Simulation summary

Cu3Sn2Sb (space group P4/mmm) by TM (remark: doubtful) => density of states N(E) averaged over approximately EF ± 0.2 eV 0.414 states/eV per atom
Ti₂W₂SSe₇ (space group P3m1) by GFN1-xTB (tight binding) (remark: doubtful: it relaxed to a cell whose proportions differ from the given one's by over 8%) => density of states N(E) averaged over approximately EF ± 0.4 eV 0.580 states/eV per atom
rhombohedral LaCrO₃, ε_biax = +3% in the (10-10) plane, all other strains zero by DFT-PBEsol (remark: doubtful) => directional harmonic mean hole mass ⟨1/mh*⟩⁻¹ 7.280 m_e
Li₂GaMnSe₄ (space group P2/m) by PET-OMat-S (machine-learned potential) => E_f -0.75 eV/atom
CdFe₂O₄ (space group Imma) by SevenNet-l3i5 (machine-learned potential) (remark: without LO-TO splitting) => ω_max(Γ) 638 cm⁻¹; vs experiment: CdFe2O4 (Fd-3m): highest zone-centre phonon 644 cm⁻¹ (powder, Raman)
β1-Cu3Al (space group Fm-3m), +0.5% uniaxial strain along [111] by EAM (force field) => volume 11.3 Å³/atom
YTaO₄ (space group Cmc2₁), under uniaxial strain of +3% in the [001] direction, other dimensions fixed by DFT-HSE06 => calculated Eg^dir 5.294 eV; vs experiment: unstrained YTaO4 (C2/c): band gap 5.0 eV (transmittance)
Li₆AsP (space group P-6m2) by DFT-r2SCAN => E_f -0.80 eV/atom